First-principles data

Calculations on AlSb in F-43m (at 4 GPa) with PBEsol yield a cell volume per atom of 27.5 Å³/atom. As measured, AlSb (F-43m) at ambient pressure has a volume of 28.86 Å³/atom (diffraction).

Calculations on cubic BN in F-43m (under uniaxial strain of +3.6% in the [001] direction, other dimensions fixed) with non-SCC DFTB (tight binding) yield a strain energy per atom of 15.61 meV atom⁻¹ and a uniaxial stress σ (positive in tension) of 21.35 GPa.

Calculations on tetragonal Rb2HgO2 in I4/mmm with r²SCAN yield a calculated energy gap of 2.52 eV.

With r²SCAN, we obtain for WMoGe in R3m a lowest optical phonon frequency at Γ (imaginary shown as negative) of 93.31 1/cm, an ab-plane electron-phonon resistivity at 300 K of 56.58 uOhm cm, a phonon-limited resistivity along the c axis at 300 K of 86.79 uOhm cm, an electron-phonon coupling constant λ of 0.950 and an electron MFP at 300 K of 2.571 nm.

With PBEsol, we obtain for D022 TiAl3 (remark: doubtful) a phonon-limited resistivity along the c axis at 300 K of 10.46 uOhm cm. In experiments on TiAl3 (I4/mmm), the resistivity is 20 μΩ cm (film, approximate value).

With PBEsol, we obtain for cubic ordered Rb0.75Na0.25Br in Pm-3m a K_0 of 15 GPa.

With PBE, we obtain for SrAlGeH in P3m1 (+1% biaxial strain in the (0001) plane) a hole effective mass (harmonic mean over directions) of 0.951 m0, a strain energy per atom of 1.693 meV atom⁻¹ and a mean in-plane stress σ_∥ (positive = tensile) of 1.458 GPa.

With PBEsol, we obtain for naquite (FeSi) (under an applied pressure of 3 GPa) a cell volume per atom of 10.6 Å³/atom.